First-principles data

We ran MACE-MPA-0 (machine-learned potential) on Sr3CaBi6 (C2) and found that its heat of formation is -0.69 eV/atom.

When MgZn<sub>3</sub>Te<sub>4</sub> (P-43m) is calculated with WC, the heat of formation is -0.39 eV/atom.

We ran r2SCAN on Hf6CO2 (P-31m) and found that its heat of formation is -1.47 eV/atom.

We ran PBEsol on Cs<sub>2</sub>CaI<sub>2</sub>Cl<sub>2</sub> (I4/mmm) and found that its heat of formation is -1.96 eV/atom.

We ran r2SCAN on BaIn<sub>4</sub>Ge<sub>2</sub>Si (P4/mmm) and found that its heat of formation is -0.12 eV/atom.

We ran MACE-MPA-0 (machine-learned potential) on ZrAu (P4/nmm) and found that its heat of formation is -0.51 eV/atom.

We ran optB88-vdW on Pd<sub>2</sub>Au<sub>2</sub>Sn (I4/mmm) and found that its heat of formation is -0.24 eV/atom.

We ran PBEsol on Ra<sub>2</sub>ErMoO<sub>6</sub> (Fm-3m) and found that its heat of formation is -2.79 eV/atom.

We ran r2SCAN on LaV<sub>2</sub>Si<sub>2</sub>C (P4/mmm) and found that its heat of formation is -0.67 eV/atom.

When Y<sub>2</sub>AsPSe<sub>8</sub> (C2) is calculated with r2SCAN+D3(BJ), the heat of formation is -0.87 eV/atom.

We ran MS-PBEl on CdLaAuGa (F-43m) and found that its heat of formation is -0.58 eV/atom.

When KLu2NbO6 (R3) is calculated with SOGGA (remark: doubtful: it includes the strain energy of another functional's geometry), the heat of formation is -2.98 eV/atom.

We ran HSE06 on WTi<sub>2</sub>VC<sub>4</sub> (R3m) (remark: doubtful: it includes the strain energy of another functional's geometry) and found that its heat of formation is -0.62 eV/atom.

We ran SCAN on Be<sub>3</sub>Cd<sub>2</sub>STe<sub>4</sub> (Cm) (remark: doubtful: it includes the strain energy of another functional's geometry) and found that its heat of formation is -0.48 eV/atom.

When Fe<sub>3</sub>GaN (Pm-3m) is calculated with LDA, the heat of formation is -0.51 eV/atom.

When HfTi<sub>2</sub>Te<sub>6</sub> (P-31m) is calculated with rVV10, the heat of formation is -0.68 eV/atom.

When IrGe (P6<sub>3</sub>/mmc) is calculated with LDA, the heat of formation is -0.27 eV/atom. As measured, IrGe (Pnma) has a formation enthalpy of -66.2 kJ/mol (by direct synthesis calorimetry).

We ran r2SCAN+rVV10+SOC on SnWS4 (P2/m) and found that its heat of formation is -0.55 eV/atom.

We ran SevenNet-0 (machine-learned potential) on La2RuCuC (P4/mmm, No. 123) and found that its heat of formation is -0.17 eV/atom.

We ran PBEsol on LuRu<sub>2</sub> (Fd-3m) and found that its heat of formation is -0.30 eV/atom.

We ran HSE06 on ZrTiGe<sub>2</sub> (P2/m) and found that its heat of formation is -0.59 eV/atom.

When InGaPSb (R3m) is calculated with r2SCAN, the heat of formation is -0.24 eV/atom.

We ran r2SCAN on Ba<sub>2</sub>HgAuAs<sub>2</sub> (P-6m2) and found that its heat of formation is -0.91 eV/atom.

We ran HSE06 on ScPdCu (Cmcm) (remark: doubtful: it includes the strain energy of another functional's geometry) and found that its heat of formation is -0.68 eV/atom.